Calculated properties

We ran PET-OMat-S (machine-learned potential) on AgCuN (P63/mmc) and found that its volume per atom is 13.1 Å^3/atom.
When TaTi2Co6 (C222) is calculated with EAM (force field), the lowest zone-center optical phonon frequency (negative if imaginary) is -75.16 1/cm.
When C (#166) (under biaxial strain of -1.2% in the (0001) plane) is calculated with GFN1-xTB (tight binding), the volume per atom is 8.5 Å^3/atom. In the lab, unstrained C (Fd-3m) shows a volume of 5.67 Å³/atom (303 K, diffraction).
When LiGaMo2O8 (#2) (under biaxial strain of -2.4% in the (010) plane) is calculated with PET-MAD-S 1.6 (machine-learned potential), the volume per atom is 12.6 Å^3/atom. When unstrained LiGaMo2O8 (P-1) is measured, the volume is 12.93 Å³/atom (293 K, diffraction).
We ran PBE on PbGeO2 (#129) and found that its CBM effective mass is 0.33 m_0.
When Sc3InAl2N6 (#38) is calculated with HSE06, the calculated bandgap energy is 2.46 eV.
We ran PBEsol on YCuSe2 (#14) (under biaxial strain of -3% in the (100) plane) and found that its CBM effective mass is 0.28 m_0.
When Pb2SnTiO6 (#160) is calculated with PBE, the calculated bandgap energy is 2.57 eV.
When CuBiS2 (Pnma) (+1.5% uniaxial strain along [100]) is calculated with PBE, the volume per atom is 22.7 Å^3/atom. Experiment gives unstrained CuBiS2 (Pnma) a volume of 21.85 Å³/atom (diffraction).
We ran PBEsol on Si2CSn (#25) (under 10 GPa pressure) and found that its calculated bandgap energy is 0.00 eV.
When Ba2HfZrO6 (#123) (under 3 GPa pressure) is calculated with PBEsol, the volume per atom is 14.2 Å^3/atom.
When Sc2InGaS6 (R3) is calculated with vdW-DF-cx, the volume per atom is 20.7 Å^3/atom.
When WFeCo2P2 (#26) (under biaxial strain of -4.5% in the (001) plane) is calculated with PBE (remark: doubtful), the strain energy is 59.54 meV per atom.
We ran PBEsol on CuCr2Se4 (#227) and found that its near-Fermi-level density of states (DOS, window half-width ≈ 0.4 eV) is 0.362 states/eV per atom, its spin polarisation near the Fermi level is 64.63 % and its largest atomic spin magnetic moment is 2.881 μ_B. Experimentally, it has an ordered moment of 2.8079 μB (spinel, for Cr, 4.2 K, B site).
When VHfSSe3 (#156) (AFM, alternating (10-10) planes) is calculated with PBE+D3(BJ), the near-Fermi-level density of states (DOS, window half-width ≈ 0.4 eV) is 0.504 states/eV per atom and the energy relative to the ferromagnetically initialized configuration is 87.95 meV per V atom.
We ran PET-MAD-S 1.6 (machine-learned potential) on GeSiCSn (Cm) (-3% biaxial strain in the (001) plane) and found that its volume per atom is 17.6 Å^3/atom.
We ran PBE on Pt4Ge3 (#12) and found that its formation energy from the elements is -0.23 eV/atom.
We ran PET-OMat-S (machine-learned potential) on BaMnPAs (#139) (under biaxial strain of -1.6% in the (110) plane) and found that its volume per atom is 21.6 Å^3/atom.
When In2GaAlN4 (#8) (+2% [100] uniaxial strain) is calculated with GFN1-xTB (tight binding), the strain energy is 1.799 meV per atom and the stress along the uniaxial loading direction (positive for tension) is 1.966 GPa.
We ran GFN1-xTB (tight binding) on GaAl3As3Sb (Cm) (+4.5% shear strain between [001] and [010]) and found that its strain energy is 3.446 meV per atom and its shear stress τ is 1.175 GPa.
We ran r²SCAN on GeSi3C3Sn (P3m1) and found that its near-Fermi-level density of states (DOS, window half-width ≈ 0.2 eV) is 0.143 states/eV per atom.
When InGa2AlSb4 (#6) is calculated with PET-OMAD-S (machine-learned potential), the lowest zone-center optical phonon frequency (negative if imaginary) is 35.06 1/cm.
We ran PBEsol on Ba3ZrTi2O9 (#35) (under 2.5 GPa pressure) (remark: doubtful) and found that its harmonic average of the effective mass of holes over crystal directions is 1.151 m_0.
We ran GW (G0W0@PBEsol) on InGaSSe (#187) (-3% [1-100] uniaxial strain) and found that its calculated bandgap energy is 1.49 eV.
We ran PBE+D3(BJ) on AlB3N3P (#156) (under 1 GPa pressure) and found that its volume strain εV is -0.605 %.
We ran PET-OMAD-S (machine-learned potential) on TiTa (#65) (under biaxial strain of -1% in the (010) plane) and found that its volume per atom is 16.9 Å^3/atom.
We ran vdW-DF on Ti2TaNi2PdGe3 (#38) ((001)-plane biaxial strain: +1.5%, cell clamped out of plane) and found that its calculated bandgap energy is 0.00 eV.
We ran PBE on a free-standing 2D crystal of VSe2 and found that its net spin moment is 0.33 μB/atom.
When Mg4CuSe5 (I4/mmm) (+1.5% biaxial strain in the (001) plane, other dimensions held) is calculated with PET-OMat-S (machine-learned potential), the strain energy is 4.170 meV per atom and the mean in-plane stress (negative in compression) is 2.113 GPa.
When TaVN2 (#174) (under 4.5 GPa pressure) is calculated with LDA, the near-Fermi-level density of states (DOS, window half-width ≈ 0.4 eV) is 0.215 states/eV per atom.
We ran PBE on HGaO2 (#31) (same cell size and shape as HAlO2) and found that its bulk modulus K is 243 GPa.
When Zn5S4Se (#160) is calculated with PBE, the harmonic average of the effective mass of holes over crystal directions is 0.390 m_0.